DFT results

1. H4 Hf1 Sc1 (R3̄m, rhombohedral): PBEsol atomic volume 8.6 Å³ per atom
2. B2 ZnPd (Pm-3m): SevenNet-l3i5 (machine-learned potential) atomic volume 14.5 Å³ per atom; vs measured: ZnPd (P4/mmm): volume 14.06 Å³/atom (diffraction)
3. Nb2 O8 Ti1 V1 (Cm, monoclinic), -0.75% uniaxial deformation along [001]: CHGNet 0.3.0 (machine-learned potential) atomic volume 13.4 Å³ per atom
4. C2 N2 S2 Sr1 (C2/c, monoclinic), -0.8% uniaxial deformation along [010]: PET-OMat-S (machine-learned potential) atomic volume 19.9 Å³ per atom; vs measured: unstrained C2 N2 S2 Sr1 (C2/c): volume 19.12 Å³/atom (diffraction)
5. Ag2In2SeTe3 (C2), +1.2% biaxial strain in the (001) plane: PBEsol atomic volume 31.6 Å³ per atom
6. Cs2AgAsBr6 (P4/mmm): PBEsol atomic volume 31.7 Å³ per atom
7. Cr1 Hf1 N5 Ti3 (I4mm, tetragonal): PBEsol atomic volume 9.7 Å³ per atom
8. Cd1 F3 H1 Mg1 (Cmcm, orthorhombic), +0.5% isotropic strain within the (001) plane: PET-OMat-S (machine-learned potential) atomic volume 13.2 Å³ per atom